| crystal | symmetry | case | theory | remark | result | experiment |
|---|---|---|---|---|---|---|
| Al2 Ga3 In2 P7 | R3m | Ge at the Al position (Ge(Al)) (site 1 of 2), x_Ge = 25% | TM | - | calculated highest occupied to lowest unoccupied eigenvalue gap 0.000 eV | - |
| Ti5Te8 | C2/m | neutral Ti vacancy (8-fold site), 26-atom cell | TASK | - | density of states within about 0.4 eV of the Fermi energy 0.617 states/eV per atom | - |
| C40 TaSi2 | P6422 | Na at the Si position (Na(Si)), x_Na = 5.56% | HISS | - | density of states within about 0.4 eV of the Fermi energy 0.215 states/eV per atom | - |
| La1 P2 Pt2 Sr1 | P63/mmc | neutral La monovacancy (V(La)), pure-element reservoirs, 36-atom supercell | MS0 | doubtful: it includes the strain energy of another functional's geometry | ΔEf 5.54 eV | - |
| AmP | Fm-3m | - | HLE17 | - | net spin moment 3.00 Bohr magnetons per atom | - |
| In2 N4 Sc1 Y1 | P4mm | (1 1 0) surface plane, 7.0 Å thick layer | HSE12s | - | CBM depth below vacuum 2.66 eV | - |
| Ta3Si | P1 | - | r2SCAN | - | a-axis lattice constant 5.117 Å; b-axis lattice constant 7.690 Å; c lattice constant 7.690 Å | - |
| Cl6 Mg1 Mn1 Rb1 | C2 | - | SevenNet-0 (machine-learned potential) | doubtful | polycrystalline shear modulus in the Voigt-Reuss-Hill approximation 7.25 GPa; Young's modulus (Voigt–Reuss–Hill average) 19.06 GPa; Voigt-Reuss-Hill Poisson ratio ν_VRH 0.314; longitudinal sound velocity vl (polycrystalline) 3.342 km s⁻¹; transverse elastic wave velocity in the polycrystal 1.740 km s⁻¹; θD from the mean sound velocity 188.5 K | - |
| gittinsite (CaZrSi2O7) | - | - | HSE06 | - | a-axis lattice constant 6.846 Å; b-axis lattice constant 8.691 Å; c lattice constant 4.691 Å | a = 6.852 Å (single crystal, single-crystal X-ray diffraction, on the paper's own axes) |
| ordered In0.8Ga0.2As0.8Sb0.2 | Imm2 | (0 1 0) surface plane, 8.6 Å thick layer | r2SCAN | - | surface energy per unit area 0.52 J m-2 | - |
| H1 I1 Te1 Zr1 | R3m | freestanding sheet, number of layers: 1 | r2SCAN+D3(BJ) | - | energy of cleavage 0.38 J m-2 | - |
| Cs2TeCl4I2 | I4/mmm | (101) surface, 6.3 Å film | HISS+SOC | - | IP 6.39 eV | - |
| Sc4Zr5 | I4/mmm | (100) surface, 9.5 Å film | WC | doubtful: it includes the strain energy of another functional's geometry | surface energy per unit area 1.69 J m-2 | - |
| Ag2 S4 Sn1 Zn1 | I-42m | - | PBEsol | - | bulk elastic modulus 66 GPa | - |
| Os2 U1 | P63/mmc | (10-10) surface plane, 4.7 Å thick layer | r2SCAN | - | surface energy per unit area 2.56 J m-2 | - |
| Ga1 Se2 Tl1 | I4/mcm | (1 0 0) surface plane, 4.0 Å thick layer | HSE06 | - | calculated minimum direct band gap 1.462 eV | - |
| Mg5STe4 | I-4m2 | - | HSEsol | - | calculated minimum direct band gap 2.914 eV | - |
| LuVO4 | C2/c | Y substituting for V, 1 in 4 | r2SCAN+D3(BJ)-ATM | - | cell spin magnetic moment 2 Bohr magnetons; max. atomic spin moment ms 0.600 Bohr magnetons | - |
| Al5 In2 P3 Sb4 | R3m | S at the P position (S(P)) (next to 1 Al and 3 In), x_S = 11.1% | r2SCAN | - | a-axis lattice constant 4.252 Å; c lattice constant 72.68 Å; average distance from the dopant site to its 4 nearest neighbors 2.609 Å; lattice volume change on a per-atom basis 0.561 % | - |
| Ag1 Cu1 Ge2 La1 | I-4m2 | - | r2SCAN | - | density of states within about 0.2 eV of the Fermi energy 0.258 states/eV per atom | - |
| Na3 Nb1 Se4 | I-43m | (0 0 1) surface plane, 14.7 Å thick layer | PBEsol | - | surface energy per unit area 0.23 J m-2 | - |
| Hg2Zn6S5Se3 | R3m | Te substituting for Se (site 1 of 3), 1 in 9 | HSE06 | - | calculated maximum gap around the Fermi energy 0.842 eV; calculated highest occupied to lowest unoccupied eigenvalue gap 0.842 eV | - |
| Al3 As6 Ga1 In2 | P3m1 | Sn at the In position (Sn(In)) (site 2 of 2), sublattice concentration 1/8 | HSE06 | - | calculated highest occupied to lowest unoccupied eigenvalue gap 0.000 eV | - |
| Cu1 Ge1 P1 S1 | R3m | (11-20) surface plane, 9.3 Å thick layer | r2SCAN+rVV10+SOC | - | IP 5.15 eV | - |
| CrB-type YSi | - | Hf at the Y position (Hf(Y)), sublattice concentration 1/16 | r2SCAN+SOC | doubtful: it includes the strain energy of another functional's geometry | energy of substitution 0.70 eV | - |
| ordered Hg0.5Zn0.5C2N2S2 | P1 | Te at the S position (Te(S)), sublattice concentration 1/8 | PBEsol | doubtful: it relaxed to a cell whose proportions differ from the given one's by over 8% | energy of substitution 0.75 eV | - |
| In1 Te1 | Fm-3m | neutral In monovacancy (V(In)), In-rich environment, 32 atoms per supercell | LDA | doubtful: it includes the strain energy of another functional's geometry | ΔEf 0.85 eV | - |
| Hf2 Ir1 O8 W1 | Cmmm | neutral interstitial O (O(i)), 24-atom supercell | vdW-DF-cx | - | cell spin magnetic moment 0.000 Bohr magnetons; max. atomic spin moment ms 0.000 Bohr magnetons | - |
| C1 Co1 Fe2 Ga1 | P2/m | N at the C position (N(C)), sublattice concentration 1/6 | GAM | - | density of states within about 0.4 eV of the Fermi energy 0.834 states/eV per atom; spin polarisation in the vicinity of the Fermi level -55.90 %; cell spin magnetic moment 30.26 Bohr magnetons; max. atomic spin moment ms 2.275 Bohr magnetons | - |
| S4 Sn1 Te1 | C2/m | freestanding sheet, layer count 2 | r2SCAN+D3(BJ)-ATM+SOC | doubtful | electron effective mass 0.41 m0 | - |
| Al1 Pd1 Sr2 | R3m | neutral Pd monovacancy (V(Pd)), 28-atom supercell | r2SCAN | - | mean radial displacement of the defect's first coordination shell (positive outward) 0.142 Å; max. displacement of host atoms 0.143 Å | - |
| V3 W1 | P4/mmm | neutral W monovacancy (v(W)), 32-atom supercell | r2SCAN | - | mean radial displacement of the defect's first coordination shell (positive outward) -0.116 Å; max. displacement of host atoms 0.117 Å | - |